Simulation summary

Within r2SCAN, AsTa2W2 in P4/nmm, tetragonal is found to have a net magnetic moment of 0.0 μB/atom.
GeTi in I4_1/amd, tetragonal (elements: metals) was studied in r2SCAN, where its energy of the cheapest swap of two unlike atoms equals 3.78 eV.
A (211)-oriented surface of AlAuLi in F-43m, cubic was studied in r2SCAN, where its surface energy equals 0.6 J/m2.
Within r2SCAN, As8Si2Sm9 in R-3m, rhombohedral is found to have a bulk modulus of 80 GPa.
C4CrTi3 in P6_3/mmc, hexagonal was studied in PBEsol, where its net magnetic moment equals 0.0 μB/atom.
Within r2SCAN+rVV10, Ac2GdI2KO4 in P4/mmm, tetragonal is found to have a volume of 24 Å³/atom.
Within r2SCAN, a (010)-oriented surface of CaLaLiO6W in Pc, monoclinic is found to have a surface energy of 0.8 J/m2.
Experiment gives GeNa2S4Sr (trigonal) a band gap of 3.8 eV. Within G0W0 with spin-orbit coupling, GeNa2S4Sr in I-42m, tetragonal is found to have a calculated band gap of 4.6 eV.
A (001)-oriented surface of La2NTe in P4/nmm, tetragonal was studied in r2SCAN, where its work function equals 1.7 eV.
Within r2SCAN, a (111)-oriented surface of GaLi4S6SbSe2Zn2 in C2, monoclinic (remark: from the mean of two faces 0.8 eV apart; about 0.8 eV more on a face of like energy) is found to have a semilocal ionisation energy of 5.84 eV and a semilocal electron affinity of 4.28 eV.
Within r2SCAN, a (100)-oriented surface of HfN4OTa2 in Cmcm, orthorhombic is found to have a surface energy of 1.4 J/m2.
Within r2SCAN+rVV10, without spin-orbit coupling, at 300 K, BaGa4Se7 in Pc is found to have a density-of-states mass of the electrons of 0.24 mₑ and a density-of-states mass of the holes of 1.40 mₑ.
Within r2SCAN, N3ScV3Zr2 in Pmmn, orthorhombic is found to have a bulk modulus of 219 GPa.
Within r2SCAN, Mn2Si in Cmcm, orthorhombic is found to have a volume of 13 Å³/atom.
Bi3S6Sb in Pc, monoclinic was studied in r2SCAN+rVV10, where its net magnetic moment equals 0.0 μB/atom.
As3Cs3Li2Si in C2/m, monoclinic was studied in optB86b-vdW, where its formation energy equals -0.6 eV/atom.
Hf3N6Sc2 in C2/m, monoclinic was studied in r2SCAN, where its density equals 8.54 g/cm³, its energy above competing phases equals 54 meV/atom and its cohesive energy equals 7.02 eV/atom.
Within r2SCAN, CuO6Sc3 in P-1, triclinic is found to have a net magnetic moment of 0.0 μB/atom.
Within r2SCAN, CN3Ta4 in P-6m2, hexagonal is found to have a shear modulus of 232 GPa and a Young's modulus of 567 GPa.
N11Si6Y3 in P4bm, tetragonal was studied in HSE06, where its calculated least direct gap equals 4.34 eV and its calculated band gap with spin-orbit coupling equals 4.31 eV.
Ag2O3 in Fdd2, orthorhombic (ISPIN = 1) was studied in HSE06, where its calculated band gap equals 1.9 eV.
Within HSE06, as a correction to r2SCAN+rVV10, the (101) surface of Hf2ReN5 in Pnnm (remark: a learned potential puts a cut that couldn't be used 0.25 J/m² lower) is found to have an ionisation energy by HSE06 at the most stable face of 6.71 eV and an electron affinity by HSE06 of 3.90 eV.
H4Mg2O10Pt3 in R-3, rhombohedral was studied in r2SCAN, where its formation energy equals -1.2 eV/atom.
Within r2SCAN, Hg2In3Li2NaS15Zn7 in Cm, monoclinic is found to have a formation energy of -0.9 eV/atom.
Within r2SCANh, Ag8Al15AuCu8S32 in P-4, tetragonal is found to have a net magnetic moment of 0.0 μB/atom.
Within r2SCAN, Zn3Ti2Se3S4 in P-3 is found to have a formation energy of -1.1 eV/atom.
Within r2SCAN+rVV10, a neutral O vacancy (VO) in As3Cs5O10 in P4_12_12, tetragonal is found to have a change of the net moment by a vacancy of 0.00 μB.
Within r2SCAN+rVV10, 2H-Se2V is found to have a calculated least direct gap of 0.66 eV.
When Al0.8Sc0.2N (alloy, P63mc) is measured, the band gap is 5.0 eV (film, absorption edge from spectroscopic ellipsometry). Within HSEsol, ScAl4N5 in R3m is found to have a calculated least direct gap of 2.85 eV, a density of 3.49 g/cm³ and an energy above competing phases of 88 meV/atom.
Within r2SCANh, Cu2O4SiZn in Pc, monoclinic is found to have a net magnetic moment of 0.0 μB/atom.
Ca7Ag16PtTe16 in C2/m was studied in HSEsol, where its formation energy equals -0.7 eV/atom.
Within r2SCAN+rVV10, cubic CsHgCl3 in Pm-3m is found to have a density of 4.96 g/cm³, an energy above competing phases of 7 meV/atom and a cohesive energy of 2.59 eV/atom.